Simulation summary

At the HSE06 level, AgNi₂InSb (P3m1) shows a theoretical band gap of 0.00 eV.
At the r2SCAN+D3(BJ) level, magnesium gallium selenide (MgGa₂Se₄) (R-3m) (remark: doubtful) shows a min. optical phonon freq. at Γ (imag. as negative) of 35.95 1/cm.
At the PBEsol level, KRb₂F₃ (I4/mmm) (remark: doubtful: the cell is unstable against strain in DFT) shows a c11 of -14.74 GPa, a c12 of 49.96 GPa, a c13 of 16.75 GPa, a c33 of 25.88 GPa and a c44 of 2.15 GPa.
At the PBEsol level, Zr₆PtAg (Pm-3) shows a bulk resistivity at room temperature of 71.2 μΩ-cm.
At the r²SCAN level, CuAu₇Ag₂ (C2) shows a mean interatomic distance between gold and its 12 nearest neighbouring atoms of 2.883 Å and a mean interatomic distance between copper and its 12 nearest neighbouring atoms of 2.865 Å.
According to PBEsol, Nb₂WRuC₄ (P3m1) has a c33 of 777.7 GPa, a c44 of 150.7 GPa, a Poisson's ratio (Voigt–Reuss–Hill average) of 0.279, a longitudinal wave velocity of the polycrystalline aggregate of 7.398 km s⁻¹, a transverse wave speed c_T in a polycrystalline solid of 4.097 km s⁻¹ and a Debye characteristic temperature from elastic data of 618.5 K.
At the PBEsol level, SrPbHf₂S₆ (Imm2) shows a ρ of 6.115 g/cm3, an average nearest-neighbor distance of 2.580 Å, a lattice constant a of 6.877 Å, a lattice constant b of 9.573 Å, a c of 6.963 Å and a mean interatomic distance between sulfur and its 2 nearest neighbouring atoms of 2.506 Å.
According to SCAN0, LaFCl₂ (C2/c) (lattice parameters set to TbFCl₂ values) has a theoretical direct gap E_g,dir of 7.495 eV.
At the HSE06 level, ordered Mg₀.₂₅Zn₀.₇₅Se (P-43m) shows a theoretical direct gap E_g,dir of 2.602 eV and an orientationally averaged effective hole mass (harmonic average) of 0.340 m₀.
At the r²SCAN level, ordered In₀.₅Al₀.₂₅Ga₀.₂₅S (I-42m) shows an average volume per atom of 22.9 Å3/atom.
At the OFR2 level, Hf₃Pt₂Au (P4/mmm) shows an E_f of -0.81 eV/atom.
At the PBEsol level, NiAg₂ (I4/mmm) shows an average volume per atom of 14.5 Å3/atom.
According to r2SCAN+D3(BJ), Hf2ZrSeTe5 (P3m1) (at 6 GPa) has a relative volume change of -13.42 %.
According to vdW-DF2, In4P2AsSb (P3m1) (-3% biaxial strain in the (0001) plane) (remark: without LO-TO splitting) has a top zone-centre optical mode of 279 1/cm.
According to r²SCAN, epsilon-iron (under biaxial strain of -1.5% in the (11-20) plane) (remark: without LO-TO splitting) has a top zone-centre optical mode of 366 1/cm.
According to AM05, 1T-titanium disulfide (P-3m1) (uniaxially strained by +1% along [11-20]) has a DOS near E_F (about ±0.2 eV) of 0.158 states/eV per atom and an average electron speed at the Fermi level of 2.633 10⁵ m/s.
According to PET-OMat-S (machine-learned potential), HfNbRh₆ (P4/mmm) has a c44 of 163.8 GPa, a Poisson's ratio (Voigt–Reuss–Hill average) of 0.262, a longitudinal wave velocity of the polycrystalline aggregate of 5.723 km s⁻¹, a transverse wave speed c_T in a polycrystalline solid of 3.250 km s⁻¹ and a Debye characteristic temperature from elastic data of 435.8 K.
According to GFN1-xTB (tight binding), Ge₈SiC (Imm2) (under biaxial strain of -1.2% in the (001) plane) has an average volume per atom of 21.3 Å3/atom.
According to r²SCAN, La₂Fe₂AlSiC (Cm) has a ρ of 5.904 g/cm3, an average nearest-neighbor distance of 2.205 Å, a lattice constant a of 11.15 Å, a lattice constant b of 4.100 Å, a c of 7.287 Å and a ∠(a, c) of the conventional cell of 129.6 deg.
According to BLYP, ordered Sn₀.₃₇₅Si₀.₆₂₅ (R3m) (pressure: 8 GPa) has an average volume per atom of 24.5 Å3/atom.
At the SOGGA level, LiBa₂NbO₆ (Fm-3m) shows a shear modulus (VRH average) of 32.49 GPa, a Hill-averaged Young's modulus of 86.89 GPa, a c11 of 125.8 GPa, a c12 of 70.38 GPa, a c44 of 36.13 GPa and a Poisson's ratio (Voigt–Reuss–Hill average) of 0.337.
According to PBEsol, V₂Ir₃Mg (P4/mmm) has an average volume per atom of 14.0 Å3/atom.
At the HSE06 level, WRh (Pmma) (under biaxial strain of -1.2% in the (010) plane) (remark: without LO-TO splitting) shows a top zone-centre optical mode of 234 1/cm.
At the HISS level, LiNaNb2S6 (Pmm2) shows a theoretical direct gap E_g,dir of 1.425 eV.
At the r2SCAN+SOC level, La₂Ag₃Al (Cm) shows a theoretical band gap of 0.00 eV.
According to HSE06, LiCuGa₂Se₂S₂ (C2) (under biaxial strain of +2.4% in the (010) plane) has a lattice constant a of 8.028 Å, a lattice constant b of 10.46 Å, a c of 5.662 Å, a ρ of 4.196 g/cm3, an average nearest-neighbor distance of 2.359 Å and a largest Ga–ligand distance in the first coordination shell of 2.418 Å.
According to HSE06, KNaTeBr₆ (P312) (uniaxially strained by -0.5% along [11-20]) has a theoretical band gap of 3.29 eV.
At the PET-OMAD-S (machine-learned potential) level, PdAgZn₂ (Fm-3m) shows an incompressibility of 131 GPa.
According to PET-MAD-S 1.6+D3(BJ) (machine-learned potential), LuGe2NbO8 (I-4) has a c44 of 66.25 GPa, a Poisson's ratio (Voigt–Reuss–Hill average) of 0.316, a longitudinal wave velocity of the polycrystalline aggregate of 6.679 km s⁻¹, a transverse wave speed c_T in a polycrystalline solid of 3.462 km s⁻¹ and a Debye characteristic temperature from elastic data of 530.2 K.
At the PBEsol level, zinc-blende boron nitride (uniaxially strained by +1.2% along [001]) shows an average volume per atom of 5.9 Å3/atom. When unstrained BN (F-43m) is measured, the volume is 5.91 Å³/atom (diffraction).
At the BEEF-vdW level, GeSi₆C (R3m) shows a DOS near E_F (about ±0.2 eV) of 0.042 states/eV per atom.
At the MACE-MPA-0 (machine-learned potential) level, CaHfGeO5 (C2/c) (+3% biaxial strain in the (001) plane, other dimensions held) shows a total energy per atom referenced to zero strain of 18.00 meV per atom and an average in-plane stress (tensile positive) of 6.582 GPa.